DFT results

Q: What does WC give for C3Si in Pmma?
A: The calculated smallest direct gap is 0.610 eV.

Task: estimate the GW (G0W0@HSE06) result for urea (CH₄N₂O) (at 6 GPa).
Answer: calculated smallest direct gap 8.446 eV
When CH4N2O (P-421m) at ambient pressure is measured, the optical gap is 6.18 eV (optical data).

Q: What does HSE give for rhombohedral RbO₃I in #160?
A: The calculated smallest direct gap is 3.930 eV.
As measured, RbO3I (R3m) has an optical gap of 4.0 eV (at an unstated temperature).

Task: estimate the HSE result for InAlO3 in R3c (-1.5% biaxial strain in the (0001) plane, other dimensions held).
Answer: calculated smallest direct gap 4.317 eV and orientationally averaged effective hole mass (harmonic average) 2.330 mₑ

Task: estimate the r2SCANh result for Li2AgF3 in P-3m1 (at 1.5 GPa).
Answer: calculated smallest direct gap 3.862 eV and median photon energy of the optical transitions 11.97 eV

Task: estimate the HSE result for Pb3Be3S2Se4 in Cm (+0.75% uniaxial strain along [010]).
Answer: calculated smallest direct gap 2.001 eV and median photon energy of the optical transitions 5.216 eV

Q: What does WC give for Cu2InBTe4 in I-4?
A: The calculated smallest direct gap is 0.633 eV.

Task: estimate the rev-vdW-DF2 result for rhombohedral Te₂Se in #160 (+1.2% biaxial strain in the (0001) plane).
Answer: calculated smallest direct gap 0.582 eV

Q: What does mBJ give for MgZn7S5Se3 in P3m1?
A: The calculated smallest direct gap is 3.050 eV.

Q: What does sX-LDA give for tetragonal Bi₂Al₃AgSe₂ in #115 (at 3 GPa)?
A: The calculated smallest direct gap is 0.193 eV.

Task: estimate the HSE06+D3(BJ) result for triclinic UN₂O₄Br₄ in #2.
Answer: calculated smallest direct gap 2.469 eV

Task: estimate the DD-RSH-CAM result for Mg8SeTe7 in Fmm2 (+1.5% biaxial strain in the (100) plane, other dimensions held).
Answer: calculated smallest direct gap 3.346 eV

Task: estimate the GW (G0W0@PBE) result for hexagonal SrCl₂ in #194.
Answer: calculated smallest direct gap 6.003 eV
Experiment gives SrCl2 (Fm-3m) a band gap of 7.5 eV (Cl K and L2).

Q: What does HSE06+D3 give for orthorhombic C₁₀H₄F₂O₂Te in #62?
A: The calculated smallest direct gap is 3.726 eV, the Voigt–Reuss–Hill shear modulus is 3.68 GPa, the Young's modulus (Voigt–Reuss–Hill average) is 9.76 GPa and the νH is 0.326.

Q: What does HSE give for rhombohedral Al₃Ga₄P₆As in #160 (+1% biaxial strain in the (10-10) plane)?
A: The calculated smallest direct gap is 2.445 eV.

Task: estimate the r²SCAN result for orthorhombic Ga₃InAsSb₃ in #38 (on the lattice of InAl3AsSb3) (remark: doubtful: the gap is so narrow that the bands may be crossed or inverted).
Answer: calculated smallest direct gap 0.082 eV

Q: What does vdW-DF-C09 give for monoclinic C₄H₁₂Cl₂PtS₂ in #14?
A: The calculated smallest direct gap is 2.466 eV.

Q: What does revM11 give for rhombohedral ScY₃O₆ in #146 (-1.6% uniaxial strain along [0001])?
A: The calculated smallest direct gap is 11.48 eV.

Q: What does HSE give for tetragonal NbTl₂O₃F in #107 (-1.5% uniaxial strain along [100])?
A: The calculated smallest direct gap is 3.655 eV.

Q: What does evGW0@r2SCAN give for rhombohedral CuKRb₂Cs₂Sb₂ in #166?
A: The calculated smallest direct gap is 1.835 eV.

Task: estimate the TASK result for COSe in R3m (+4.5% biaxial strain in the (10-10) plane).
Answer: calculated smallest direct gap 5.434 eV

Task: estimate the GGA-PBEsol result for chalcopyrite AgGaSe2 in I-42d.
Answer: calculated smallest direct gap 0.195 eV
Measurements on it find a band gap of 1.79 eV (single crystal, 80 K, optical absorption edge).

Q: What does r²SCAN give for tetragonal CuAgSO₄ in #82?
A: The calculated smallest direct gap is 0.831 eV.

Task: estimate the optB88-vdW result for tetragonal MgK₂Br₂Cl₂ in #139.
Answer: calculated smallest direct gap 4.375 eV

Q: What does GW (G0W0@PBEsol) give for monoclinic S in #14 (+1% biaxial strain in the (010) plane)?
A: The calculated smallest direct gap is 3.557 eV.

Q: What does r2SCAN0 give for orthorhombic Cu₂GeSSe₂ in #36 (+2.25% shear strain between [100] and [010])?
A: The calculated smallest direct gap is 1.967 eV.

Q: What does HSE give for tetragonal ZrGe₅N₈ in #82?
A: The calculated smallest direct gap is 2.780 eV.

Q: What does DD-RSH-CAM give for orthorhombic TiBaO₃?
A: The calculated smallest direct gap is 5.551 eV.
Experiment gives TiBaO3 (tetragonal, P4mm) a smallest direct gap of 3.05 eV (single crystal, 298 K, from k^2 extrapolation, optical absorption edge).

Q: What does HSE give for CuLaOTe in P4/nmm?
A: The calculated smallest direct gap is 2.245 eV.
When it is measured, the band gap is 2.31 eV (293 K, optical absorption edge).

Q: What does DFT-LDA give for Sn2As2Te5 in P-3m1 (-1.5% biaxial strain in the (0001) plane, other dimensions held)?
A: The calculated smallest direct gap is 0.203 eV.

Task: estimate the GGA-PBEsol result for rhombohedral CdSnS₂ in #166 (at 1.5 GPa) (remark: doubtful: the gap is so narrow that the bands may be crossed or inverted).
Answer: calculated smallest direct gap 0.605 eV

Task: estimate the revPBE0 result for 3R-Lu₂CCl₂.
Answer: calculated smallest direct gap 2.643 eV